DFT results

Calculations on chalcopyrite zinc germanium diphosphide (+1.2% biaxial strain in the (001) plane) with HSE06 yield a calculated smallest direct gap of 1.918 eV. In experiments on unstrained ZnGeP2 (I-42d), the smallest direct gap is 2.39 eV (300 K, reflectance spectra).

With optPBE-vdW, we obtain for Zr$_2$V$_2$SnGe (Imma, No. 74) a ΔE$_f$ of -0.43 eV/atom.

Calculations on HfTaPt$_4$ (Pmmm, No. 47) with PBEsol yield a lowest optical phonon frequency at Γ (imaginary shown as negative) of 75.23 cm^-1.

Calculations on H$_6$O$_2$ICl (R3m, No. 160) with r2SCAN+D3(BJ) yield a cell volume per atom of 13.7 Å^3/atom.

Calculations on TiRu$_4$ (I4/m, No. 87) with PBEsol yield a density of electronic states g(E) within roughly 0.2 eV on either side of the Fermi level of 1.158 states/eV per atom, a G$_{Hill}$ of 121.4 GPa, a Young's modulus (Voigt–Reuss–Hill average) of 317.9 GPa, an elastic stiffness c11 of 411.8 GPa, an elastic stiffness c12 of 209.1 GPa and an elastic stiffness c13 of 212.0 GPa.

Calculations on 4H-carborundum (at 10 GPa) with PET-OMAD-S (machine-learned potential) yield an average lattice thermal conductivity at 300 K of 569.6 W m⁻¹ K⁻¹, a basal-plane (⊥ c) lattice thermal conductivity at T = 300 K of 616.3 W m⁻¹ K⁻¹, a c-axis lattice thermal conductivity at 300 K of 476.4 W m⁻¹ K⁻¹ and an orientation-averaged phonon thermal conductivity at 300 K for isotopically pure material of 652.4 W m⁻¹ K⁻¹. When SiC (4H, P63mc) is measured, the thermal conductivity is 4.9 W/(cm K) (very high purity, lightly n-type) and the thermal conductivity is 4.8 W/(cm K) (single crystal, 5e+15 carriers per cm³, in the basal plane, 298 K, n-type, steady-state temperature difference). When SiC (4H, P63mc) at ambient pressure is measured, the thermal conductivity is 324 W/(m K) (single crystal, along c, 300 K, semi-insulating).

With LDA, we obtain for In4PN3 (P-43m) (remark: doubtful: it includes the strain energy of another functional's geometry) an energy of mixing ΔE$_{mix}$ (reference states: InP and InN, both in space group F$\bar{4}$3m) of 128.4 meV/atom.

Calculations on ZrV2C (Cmcm) with PBEsol yield a room-temperature resistivity of 34.0 μΩ-cm.

With r2SCAN, we obtain for Sc$_2$HfRh$_2$ (P$\bar{3}$m1, No. 164) a lowest optical phonon frequency at Γ (imaginary shown as negative) of 127.5 cm^-1.

With SCAN, we obtain for γ-magnesium dihydride (Pbcn, No. 60) (started as Pbcn) a calculated electronic band gap of 4.27 eV.

Calculations on HfIr$_2$B$_2$ (I4/mmm, No. 139) (on the lattice of HfCo2B2) with PBEsol yield a density of electronic states g(E) within roughly 0.2 eV on either side of the Fermi level of 0.379 states/eV per atom.

With PBEsol, we obtain for GaAlS$_3$ (Cc, No. 9) (+1% uniaxial strain along [001]) (remark: without LO-TO splitting) a highest Γ-point phonon frequency of 491 cm^-1.

Calculations on Sn$_2$Cd$_2$SeTe$_3$ (Pm, No. 6) with r2SCAN+rVV10 yield a directional harmonic mean hole mass ⟨1/m$_h$*⟩⁻¹ of 0.504 m_e.

Calculations on Tl$_2$CdGeS$_4$ (I$\bar{4}$2m, No. 121) with PET-MAD-S 1.6 (machine-learned potential) (remark: without LO-TO splitting) yield a highest Γ-point phonon frequency of 370 cm^-1.

With TASK, we obtain for ScAl$_2$N$_3$ (Imm2, No. 44) a conduction-band effective mass of 0.55 m_e.

With r2SCAN, we obtain for K$_2$CaMgF$_6$ (Fm$\bar{3}$m, No. 225) (on the lattice of Rb2CaMgF6) a calculated electronic band gap of 7.48 eV.

With r2SCAN+D3(BJ)-ATM, we obtain for SrLiO$_2$ (P4/mmm, No. 123) a cell volume per atom of 13.1 Å^3/atom.

Calculations on PbHgTe$_2$ (Pmn2$_1$, No. 31) (at 1 GPa) with r2SCAN yield a cell volume per atom of 32.9 Å^3/atom.

With HSE06, we obtain for Ca$_2$S$_3$O$_3$ (C2, No. 5) a calculated electronic band gap of 1.93 eV.

Calculations on Rb2CaMgF6 (Fm-3m) (at 1.5 GPa) with HSE06+BSE yield a binding energy E$_b$ of the lowest-energy direct exciton of 1.410 eV and a refractive index at 589 nm including excitonic effects of 1.520.

Calculations on TiPtAg (P4/nmm, No. 129) with PET-MAD-S 1.6 (machine-learned potential) yield a ΔE$_f$ of -0.55 eV/atom.

Calculations on Sc$_3$As$_2$ (R$\bar{3}$m, No. 166) with HSE06 (remark: without LO-TO splitting) yield a highest Γ-point phonon frequency of 263 cm^-1.

With r2SCAN, we obtain for Pt$_8$AgAu (P2/m, No. 10) a bulk modulus K of 236 GPa.

Calculations on BaLuO$_6$I (P312, No. 149) (+3% biaxial strain in the (0001) plane) with HSE06 yield a lowest optical phonon frequency at Γ (imaginary shown as negative) of 85.04 cm^-1.

Calculations on Ti$_2$Ta$_3$ (R$\bar{3}$m, No. 166) with r2SCAN yield a density of electronic states g(E) within roughly 0.2 eV on either side of the Fermi level of 1.627 states/eV per atom, a ħω_p (directional average) of 5.587 eV, a basal-plane Drude plasma energy ħω_p of 5.501 eV, a Drude plasma frequency for light polarized along c of 5.754 eV, a directionally averaged resistivity–mean free path product of 6.478 10⁻¹⁶ Ω m² and a product of resistivity and electron mean free path in the ab plane of 6.591 10⁻¹⁶ Ω m².

With PBEsol, we obtain for Na$_4$Au$_2$PSb (Amm2, No. 38) (remark: doubtful: the gap is so narrow that the bands may be inverted) a directional harmonic mean hole mass ⟨1/m$_h$*⟩⁻¹ of 0.208 m_e.

With PBEsol, we obtain for B3N2P (I-4m2) (remark: without LO-TO splitting) a highest Γ-point phonon frequency of 1035 cm^-1.

With r2SCAN+D3(BJ), we obtain for AgAuS$_2$ (C2/m, No. 12) (+2% uniaxial strain along [100], other dimensions held) a density of electronic states g(E) within roughly 0.2 eV on either side of the Fermi level of 0.088 states/eV per atom, a ΔE vs. the undeformed cell of 1.223 meV/atom and a uniaxial stress (tension positive) of 0.942 GPa.

With Stillinger-Weber (force field), we obtain for Cd$_3$Zn$_2$Se$_2$S$_2$Te (Imm2, No. 44) a bulk modulus K of 63 GPa.

With PET-MAD-S 1.6 (machine-learned potential), we obtain for In$_3$Ga$_3$AlAs$_7$ (R3m, No. 160) an elastic stiffness c44 of 28.80 GPa, a ν$_H$ of 0.273, a hardness (Vickers, empirical estimate) of 4.841 GPa, a longitudinal sound speed in the polycrystalline material of 4.442 km/s, a v$_t$ (polycrystal) of 2.484 km/s and a Debye temperature derived from elastic moduli of 280.7 K.

Calculations on Li$_2$SnSTe$_2$ (P3m1, No. 156) with HSE06 (remark: without LO-TO splitting) yield a highest Γ-point phonon frequency of 285 cm^-1.

With HSE06, we obtain for PtMn (P4/mmm, No. 123) a cell volume per atom of 15.3 Å^3/atom. As measured, PtMn (P4/mmm) has a volume of 13.79 Å³/atom (diffraction).